Simulation summary

- silver tetracyanoborate (P-43m), zinc incorporated on the boron sublattice, sublattice concentration 1/4: r2SCAN a-axis lattice constant 5.835 Å, average bond length at the dopant site (4 nearest neighbors) 1.987 Å, volume change per atom 4.816 %
- Fe1 Rh2 Se4 (P-1), copper incorporated on the iron sublattice, sublattice concentration 1/4: PBEsol a-axis lattice constant 3.678 Å, cell length b 6.271 Å, unit-cell parameter c 6.359 Å, average bond length at the dopant site (8 nearest neighbors) 2.564 Å, volume change per atom 1.610 %
- Cu2 S4 Ta1 Tl1 (Pm), zirconium incorporated on the tantalum sublattice, sublattice concentration 1/4: r2SCAN a-axis lattice constant 5.560 Å, cell length b 7.330 Å, unit-cell parameter c 9.640 Å, average bond length at the dopant site (4 nearest neighbors) 2.413 Å, volume change per atom 0.454 %
- Ge2 La1 Li1 (Pnma): r2SCAN a-axis lattice constant 7.908 Å, cell length b 4.014 Å, unit-cell parameter c 10.91 Å; vs lab value: a = 7.841, b = 4.006, c = 10.876 Å (200 K, diffraction, on the paper's own axes)
- Sc4Ru3Ga (R-3m): r2SCAN a-axis lattice constant 4.560 Å, unit-cell parameter c 22.35 Å, density 6.840 g/cm^3, average nearest-neighbor distance ⟨d_NN⟩ 2.744 Å, smallest interatomic separation 2.697 Å
- Nb1 O4 V1 (Cm): PBEsol a-axis lattice constant 12.24 Å, cell length b 3.897 Å, unit-cell parameter c 6.544 Å
- WTlO4 (Cmmm): r2SCAN a-axis lattice constant 7.325 Å, cell length b 7.460 Å, unit-cell parameter c 3.067 Å, density 8.963 g/cm^3, average nearest-neighbor distance ⟨d_NN⟩ 1.992 Å, average distance between W and its 6 nearest neighbours 1.951 Å
- Co2FeAl (Fm-3m), Zn substituting for Fe, 1 in 8: r2SCAN a-axis lattice constant 5.663 Å, average bond length at the dopant site (8 nearest neighbors) 2.485 Å, volume change per atom 0.224 %
- K2 Pd1 Te2 (Immm): r2SCAN a-axis lattice constant 4.017 Å, cell length b 7.940 Å, unit-cell parameter c 10.29 Å, density 4.452 g/cm^3, average nearest-neighbor distance ⟨d_NN⟩ 3.014 Å, smallest interatomic separation 2.666 Å
- L21 MnCo2Ge: PBEsol a-axis lattice constant 5.653 Å, density 9.024 g/cm^3, average nearest-neighbor distance ⟨d_NN⟩ 2.448 Å, average distance between Ge and its 8 nearest neighbours 2.448 Å; vs lab value: a = 5.748 Å (300 K, synchrotron anomalous X-ray powder diffraction)
- Ti3TaC2As2 (P3m1): r2SCAN a-axis lattice constant 3.250 Å, unit-cell parameter c 11.84 Å
- Al2 O5 Si1 (Pnnm), nickel incorporated on the aluminum sublattice (6-fold site), sublattice concentration 1/8: HSE06 a-axis lattice constant 7.822 Å, cell length b 7.916 Å, unit-cell parameter c 5.556 Å, average bond length at the dopant site (6 nearest neighbors) 1.976 Å, volume change per atom 0.655 %
- ordered PtS0.5SeTe0.5 (Pm), arsenic incorporated on the tellurium sublattice (site 2 of 2), sublattice concentration 1/4: r2SCAN+D3(BJ) a-axis lattice constant 5.063 Å, cell length b 3.756 Å, unit-cell parameter c 13.03 Å, average bond length at the dopant site (3 nearest neighbors) 2.500 Å, volume change per atom -3.195 %
- ThCr2Si2-type BaRu2As2: r2SCAN a-axis lattice constant 4.165 Å, unit-cell parameter c 12.40 Å; vs lab value: a = 4.152, c = 12.25 Å (ThCr2Si2-type tetragonal, 300 K, powder XRD)
- antiperovskite Ni3InN, phosphorus incorporated on the nitrogen sublattice, dopant: P, 25%: r2SCAN a-axis lattice constant 3.918 Å, average bond length at the dopant site (6 nearest neighbors) 2.171 Å, volume change per atom 6.415 %
- Ag1 I1 Te3 (Pmna): r2SCAN a-axis lattice constant 16.45 Å, cell length b 4.966 Å, unit-cell parameter c 8.892 Å; vs lab value: a = 16.23, b = 4.696, c = 8.805 Å (diffraction, on the paper's own axes)
- In1 S2 Sb3 Te4 (P1): rVV10 a-axis lattice constant 4.253 Å, cell length b 7.378 Å, unit-cell parameter c 10.23 Å
- hexagonal hafnium diboride, rhodium incorporated on the hafnium sublattice, sublattice concentration 1/8: r2SCAN a-axis lattice constant 3.128 Å, unit-cell parameter c 3.461 Å, average bond length at the dopant site (12 nearest neighbors) 2.513 Å, volume change per atom -1.056 %
- ordered Zr0.5Ti0.5Se2 (P2/m), hafnium incorporated on the zirconium sublattice, sublattice concentration 1/4: r2SCAN+D3(BJ) a-axis lattice constant 6.095 Å, cell length b 3.664 Å, unit-cell parameter c 6.352 Å, average bond length at the dopant site (6 nearest neighbors) 2.647 Å, volume change per atom -0.132 %
- Mn1 O6 Sr2 Zr1 (Fm-3m): HSE06 (remark: not the ground state) a-axis lattice constant 7.891 Å, density 5.642 g/cm^3, average nearest-neighbor distance ⟨d_NN⟩ 2.085 Å, average distance between Sr and its 12 nearest neighbours 2.791 Å; vs lab value: a = 7.84 Å (double perovskite)
- In1 Si1 Te3 (P-31m), manganese incorporated on the tellurium sublattice, sublattice concentration 1/18: r2SCAN+D3(BJ) a-axis lattice constant 7.026 Å, unit-cell parameter c 7.219 Å, d_avg (doped site to nearest atom) 2.747 Å, volume change per atom -0.853 %
- B2 Ga1 Lu1 O6 (R-3), nitrogen incorporated on the oxygen sublattice, dopant: N, 16.7%: HSE06 a-axis lattice constant 4.784 Å, unit-cell parameter c 15.54 Å, d_avg (doped site to nearest atom) 1.450 Å, volume change per atom 2.620 %
- LuOBr, sheet: r2SCAN a-axis lattice constant 3.744 Å, vertical distance between the top and bottom atoms 6.574 Å
- Ca1 Ga6 Ni1 (P4/mmm), indium incorporated on the gallium sublattice (9-fold site), sublattice concentration 1/24: r2SCAN a-axis lattice constant 4.206 Å, unit-cell parameter c 8.101 Å, average bond length at the dopant site (9 nearest neighbors) 2.806 Å, volume change per atom 1.523 %